How well do first-principles methods describe K8HfMo6O24 (P21/c)?

Volume: calculated: DFT-r2SCAN 17.72 Å³/atom | expt.: 17.63 Å³/atom (diffraction)